First-principles data

[SevenNet-l3i5 (machine-learned potential)] trigonal HfV2C3 [#164]: ΔHf = -0.61 eV per atom
[r2SCAN meta-GGA] TaPt [P4/nmm], -3% biaxial strain in the (100) plane (remark: without LO-TO splitting): ω_max(Γ) = 187 cm^-1
[MACE-MPA-0 (machine-learned potential)] rhombohedral Cd4Zn3S6Se [#160], pressure: 1 GPa (remark: without LO-TO splitting): ω_max(Γ) = 316 cm^-1
[DD-RSH-CAM] tetragonal Sr2Ca2Sb2S [#139], keeping the Sr2Ca2Bi2S lattice: calculated smallest direct gap = 1.874 eV
[HSE06 hybrid DFT] monoclinic LiVO3 [#8]: calculated band gap Eg = 4.27 eV; vs measured: LiVO3 (C2/c): band gap 3.1 eV (powder, 295 K, diffuse reflectance)
[DFT-LDA] tetragonal NbNi2Ag [#123]: average DOS within approximately ±0.2 eV of the Fermi level = 0.787 states/eV per atom, Fermi-surface average of vF = 3.692 10⁵ m/s
[optB88-vdW] triclinic CdPb5S2Se4 [#1] (remark: doubtful: it includes the strain energy of another functional's geometry): ΔHf = -0.62 eV per atom
[r2SCAN+D3(BJ)] orthorhombic Ta2O5 [#65], [001], [100] shear strain component = +3%: E_strain = 2.597 meV per atom, shear stress τ = 2.021 GPa
[optB88-vdW] orthorhombic HfZrSe10 [#38]: calculated band gap Eg = 0.00 eV
[GGA-PBEsol] tetragonal Mg2AgAlTe4 [#121]: Debye characteristic temperature from elastic data = 183.5 K
[r2SCAN meta-GGA] monoclinic Cd3HgZn2Se6 [#8]: volume per atom = 26.7 Å³ per atom
[GGA-PBEsol] wurtzite MgSe, (10-10) biaxial strain, ε∥ = -4.5%, ε⊥ = 0: minimum optical phonon frequency ω_min at the Γ point (imaginary modes negative) = 42.12 cm^-1
[GGA-PBEsol] ScIn2GaO6 [P-6m2]: mean long-wavelength refractive index = 2.162, optical anisotropy Δn (ne − no) = -0.009
[HSE06 hybrid DFT] Y3Ru2In [P4/mmm], -2% biaxial strain in the (110) plane: calculated band gap Eg = 0.00 eV
[r2SCAN meta-GGA] trigonal Hg2SeTe [#156], uniaxially strained by +2.25% along [1-100]: E_strain = 1.681 meV per atom, uniaxial normal stress (compression negative) = 0.795 GPa
[r2SCAN+D3(BJ)-ATM] KZrSbO5 [C2/c] (remark: doubtful): hole conductivity effective mass (directional harmonic mean) = 0.756 m_0
[GGA-PBEsol] orthorhombic Ba4Ag3AuAs2P2 [#44] (remark: doubtful: it relaxed to a cell whose proportions differ from the given one's by over 8%): average DOS within approximately ±0.4 eV of the Fermi level = 0.152 states/eV per atom, mixing enthalpy with respect to P-6m2 Ba2Ag2AsP and P-6m2 Ba2Au2AsP = 2.182 meV per atom
[r2SCAN meta-GGA] tetragonal MnZnCo2Se4 [#111] (remark: doubtful: the cells may be in different spin or electronic states, so their differences needn't come from the stated change): volume per atom = 22.9 Å³ per atom
[r2SCAN meta-GGA] triclinic CuPbAsO4 [#2], (001)-plane biaxial strain: -1.5%: minimum optical phonon frequency ω_min at the Γ point (imaginary modes negative) = 53.85 cm^-1, orientationally averaged electronic relative permittivity εr,∞ = 4.330, mean long-wavelength refractive index = 2.081
[r2SCAN meta-GGA] NaCd2InSe3S [Cm], on the lattice of NaCd2GaSe3S (remark: without LO-TO splitting): ω_max(Γ) = 328 cm^-1
[MACE-MPA-0 (machine-learned potential)] orthorhombic TiRu2RhAl2 [#65], uniaxially strained by +2.4% along [010]: E_strain = 7.414 meV per atom, uniaxial normal stress (compression negative) = 7.074 GPa
[r2SCAN meta-GGA] orthorhombic LuCoZn [#74], keeping the ScCoZn lattice (remark: without LO-TO splitting): ω_max(Γ) = 320 cm^-1
[DSH] monoclinic K2AcLaSe4 [#10]: calculated smallest direct gap = 3.918 eV
[HSE06 hybrid DFT] hexagonal LaCu2Ga3 [#191], (10-10)-plane biaxial strain: +0.8%: average DOS within approximately ±0.2 eV of the Fermi level = 0.243 states/eV per atom, E_strain = 1.003 meV per atom, ⟨σ∥⟩ (tension positive) = 1.281 GPa